With r2SCAN, we obtain for monoclinic InNi2Hf2Sb in Pm, no. 6 a Ni–Sb nearest-neighbor distance of 2.55 Å, a Hf–Ni nearest-neighbor distance of 2.56 Å and a Ni–In nearest-neighbor distance of 2.64 Å. Calculations on monoclinic NiF4 in C2/m, no. 12 with r2SCAN+U+rVV10 yield an atomic volume of 12.4 Å3/atom. Calculations on trigonal NdSrIO6 in P-31c, no. 163 with r2SCAN (remark: 4f levels left out) yield a calculated Eg (direct) of 3.35 eV, a calculated band gap including spin-orbit coupling of 3.34 eV and a calculated minimum direct band gap with spin-orbit coupling of 3.34 eV. With r2SCAN, we obtain for CaMg4Cu in Pmma a worst-axis ρ0λ of 24.5 ×10⁻¹⁶ Ω m². With r2SCAN, we obtain for tetragonal In2AuLa in I4/mmm, no. 139 a mean Bader charge on lanthanum atoms of 1.43 e, a mean Bader charge on gold atoms of -1.01 e and a mean Bader charge on indium atoms of -0.21 e. With r2SCAN+U, we obtain for spinel Cr2CoO4 in Fd-3m, no. 227 a G of 82.5 GPa, a modulus of elasticity in tension of 217 GPa, a Poisson's ratio of 0.32, a ρ_calc of 5.18 g cm⁻³, a bulk modulus under hydrostatic loading of 198 GPa and a universal anisotropy index A^U of 0.38. When it is measured, the density is 5.14 g/cm³ (298 K) and the bulk modulus is 209 GPa (powder, synchrotron XRD in diamond anvil cell). Calculations on orthorhombic Ca3Li2Br8 in Cmce, no. 64 with r2SCAN+rVV10 shifted to the HSE06 gap yield a refractive index n (λ → ∞) of 1.74, an ion-clamped dielectric constant of 3.04, a refractive index n (λ = 589 nm) of 1.77, a zero-frequency electronic birefringence Δn(0) of 0.010, a birefringence value (Δn) at λ = 589 nm of 0.011 and a νd of 36. With r2SCAN, we obtain for rhombohedral Ni9ScY2 in R-3m, no. 166 a site-resolved magnetic moment (Y) of -0.05 μ_B and a site-resolved magnetic moment (Sc) of -0.10 μ_B. With r2SCAN, we obtain for orthorhombic MnTaGe in Pnma, no. 62 an atomic volume of 14.7 Å3/atom. With r2SCAN, we obtain for tetragonal Al5NiZr in P4/mmm, no. 123 a 4d-projected local density of states at the Fermi level per eV per zirconium atom of 0.61, a 3d-projected local density of states at the Fermi level per eV per nickel atom of 0.26 and a 3p-projected local density of states at the Fermi level per eV per aluminum atom of 0.19. With r2SCAN, we obtain for tetragonal Al9Ni2Mg in I4_1/amd, no. 141 a volume-normalised absorption cross-section of a small spherical particle in water over 400–700 nm of 9.9 μm²/μm³ and a volume-normalised absorption cross-section of a small spherical particle in water over 700–1350 nm of 2.3 μm²/μm³. Calculations on orthorhombic HgRuTh in Cmcm, no. 63 with r2SCAN yield a mean Bader charge on thorium atoms of 1.50 e, a mean Bader charge on ruthenium atoms of -1.10 e and a mean Bader charge on mercury atoms of -0.40 e. With r2SCAN, we obtain for monoclinic BiCm3O3 in C2/m, no. 12 a size of the spin moment μS per curium atom with spin-orbit interaction included of 6.12 μ_B. Calculations on Ba2Ni2Ag in Immm with r2SCAN yield an unscreened plasma frequency of 2.92 eV, a root-mean-square Fermi velocity of 4.11 ×10⁵ m/s, a product of resistivity and mean free path of 26.3 ×10⁻¹⁶ Ω m², a minimum plasma energy ħω_p of 1.71 eV, a maximum Drude plasma frequency of 3.50 eV and a ρλ product along the best axis of 20.1 ×10⁻¹⁶ Ω m². Calculations on NbIr in Pmma with r2SCAN yield a bulk modulus of 272 GPa. As measured, NbIr (CuAu type, P4/mmm) has a bulk modulus of 301 GPa. With r2SCAN, we obtain for tetragonal InWNb14 in P4/mmm, no. 123 an elastic constant C11 of 255 GPa, an elastic constant C12 of 136 GPa, an elastic constant C13 of 136 GPa, an elastic constant C33 of 256 GPa, an elastic constant C44 of 22.3 GPa and an elastic constant C66 of 21.6 GPa.